## MgO (space group Fm-3m), (110) surface, 10.5 Å film
PBE+D3(BJ) results
electron affinity: 2.6 eV
expt.: MgO (Fm-3m): electron affinity = 1 eV

## zirconium(IV) oxide, (100)-oriented film, about 7 Å thick, with selenium in place of the outermost oxygen
GGA-PBE results
electron affinity: 5.2 eV

## ScGaYAlN4 (space group Pm, #6)
LDA results
atomic volume: 13 Å3/atom

## SnCSi6 (space group P-42m, #111), substitutional B on the Si site (B_Si) (next to 1 C), sublattice concentration 1/24
GGA-PBEsol results
density of electronic states g(E) within roughly 0.4 eV on either side of the Fermi level: 0.246 states/eV per atom

## InGa2P2As (space group Cm, #8)
GGA-PBEsol results
formation energy: -0.3 eV/atom

## GeSi2 (010) surface (space group Imma, #74), 17.5-Å-thick slab passivated with hydrogen
HSE06@PBE results
calculated minimum direct energy gap: 1.331 eV

## CsRbGa2S4 (space group C2), (100) surface, 17.7 Å film
PBE+D4 results
remark: doubtful: it includes the strain energy of another functional's geometry
E_surf: 0.3 J/m2

## 2H-tungsten(IV) sulfide, two-dimensional crystal, number of layers: 5
LDA results
electron affinity: 4.4 eV
expt.: WS2 (R3m): electron affinity = 3.62 eV (film, 1 layer, inverse photoemission with UPS)

## Al2AsSb (space group P1, #1), neutral vacancy on the Al sublattice (V_Al) (site 5 of 6), 24-atom simulation cell, with respect to the elemental phases
GGA-PBE results
defect formation energy: 2.6 eV

## Hf2Ta3C5 (110) surface (space group I4/mmm, #139), slab thickness = 4.5 Å
r2SCAN+rVV10 results
density of electronic states g(E) within roughly 0.2 eV on either side of the Fermi level: 0.339 states/eV per atom

## CsRbAu2Se2, (010)-oriented film, roughly 11 angstroms thick, using the ordered phase's crystallographic axes, outermost rubidium atoms replaced by silver
GGA-PBE results
ionization energy: 4.6 eV

## MgZnSiO4 (space group C2/m)
rigid-ion Morse (force field) results
Debye temperature from elastic wave velocities: 528.9 K